Simulation summary

Crystal; Symmetry; Case; Functional; Remark; Result; observed
InGaTe5; Cmc21; -; PET-MAD-S 1.6+D3(BJ) (machine-learned potential); -; volume 33.7 Å³/atom; -
Sr2ScTaO6; P4/mmm; -; HSE06 hybrid DFT; -; theoretical band gap 4.52 eV; -
NiMo3Se8; R-3; -; DFT-LDA; -; magnetic moment 0.27 μB/atom; -
Ba4AgAu3As2P2; Imm2; -; r2SCAN meta-GGA; -; "density 7.546 g/cm³; mean distance to the nearest neighbour 2.877 Å; lattice constant a 4.523 Å; lattice constant b 18.14 Å; lattice constant c 7.829 Å; mean distance from Ag to its 3 nearest neighbours 2.621 Å"; -
RbLiBr2; Immm; [100] axis strained uniaxially by -1.5%; r2SCAN meta-GGA; -; "energy relative to the unstrained cell 0.533 meV/atom; uniaxial stress, positive in tension -0.362 GPa"; -
ZrRhAl2; Cmcm; -; HSE06 hybrid DFT; doubtful: it includes the strain energy of another functional's geometry; formation energy -0.95 eV/atom; -
YInW2O8; P-3m1; -; PET-OMat-S (machine-learned potential); -; volume 20.4 Å³/atom; -
GeSi5; I-4m2; at 3 GPa; DFT (PBEsol); -; theoretical band gap 0.37 eV; -
VRh2; Cmcm; -; SevenNet-0 (machine-learned potential); -; "shear modulus (Hill average) 41.60 GPa; Young's modulus (Hill average) 118.1 GPa; Poisson's ratio (Hill average) 0.420; longitudinal speed of sound in a polycrystal 5.409 km/s; transverse speed of sound in a polycrystal 2.012 km/s; elastic Debye temperature 283.3 K"; -
Ga3AlP2N2; Pmm2; -; r2SCAN meta-GGA; -; "density 4.427 g/cm³; mean distance to the nearest neighbour 2.074 Å; lattice constant a 3.531 Å; lattice constant b 7.016 Å; lattice constant c 4.937 Å; mean distance from N to its 4 nearest neighbours 2.030 Å"; -
Sn3GeS2Se6; P3m1; biaxially strained by +1.6% in the (0001) plane; MACE-MPA-0+D3(BJ) (machine-learned potential); -; "energy relative to the unstrained cell 4.458 meV/atom; mean in-plane stress, positive in tension 1.793 GPa"; -
Mg2Hf4CN; P-3m1; -; DFT (PBEsol); -; bulk modulus 110 GPa; -
Ge4TeSe7; P3m1; -; DFT (PBEsol); -; theoretical band gap 0.00 eV; -
Ba2Zn4AlGaGe2; Amm2; -; DFT (PBEsol); -; lowest optical phonon at the zone centre (negative if imaginary) 49.25 cm⁻¹; -
double perovskite MgLa2GeO6; -; -; r2SCAN meta-GGA; -; volume 11.7 Å³/atom; -
CdZnS2; P3m1; +2% biaxial strain in the (0001) plane; DFT (PBEsol); -; "lowest optical phonon at the zone centre (negative if imaginary) 53.46 cm⁻¹; mean electronic relative permittivity 6.219; long-wavelength refractive index (mean over directions) 2.494"; -
KNaCuAs; Ama2; -; r2SCAN+D3(BJ); -; volume 23.7 Å³/atom; -
γ′-Ni3Al; Pm-3m; +1.6% biaxial strain in the (001) plane, other dimensions held; DFT (PBEsol); -; theoretical band gap 0.00 eV; unstrained Ni3Al (Cu3Au type, Pm-3m): band gap = 0 eV (a metal, no gap)
BaCuGe2; R-3m; -; r2SCAN meta-GGA; -; theoretical band gap 0.00 eV; -
AgAuSn; R-3m; -; DFT-LDA; doubtful: it includes the strain energy of another functional's geometry; energy relative to the F-43m structure 10.42 meV/atom; -
β-TiIr; Pm-3m; -; MS-B86bl; -; theoretical band gap 0.00 eV; TiIr (phase not stated): band gap = 0 eV (a metal, no gap)
scheelite-type ScVO4; I41/a; biaxially strained by +1% in the (110) plane; PET-OMAD-S (machine-learned potential); -; volume 10.3 Å³/atom; unstrained ScVO4 (I41/amd): volume = 11.72 Å³/atom (diffraction)
MnIr; Pmma; -; DFT (PBEsol); "not the ground state; doubtful"; lowest optical phonon at the zone centre (negative if imaginary) 112.3 cm⁻¹; -
Y4As3Sb; Cmmm; -; DFT (PBEsol); -; "density 5.841 g/cm³; mean distance to the nearest neighbour 2.890 Å; lattice constant a 8.280 Å; lattice constant b 11.69 Å; lattice constant c 4.124 Å; mean distance from the Y site to its 6 nearest neighbours 2.923 Å"; -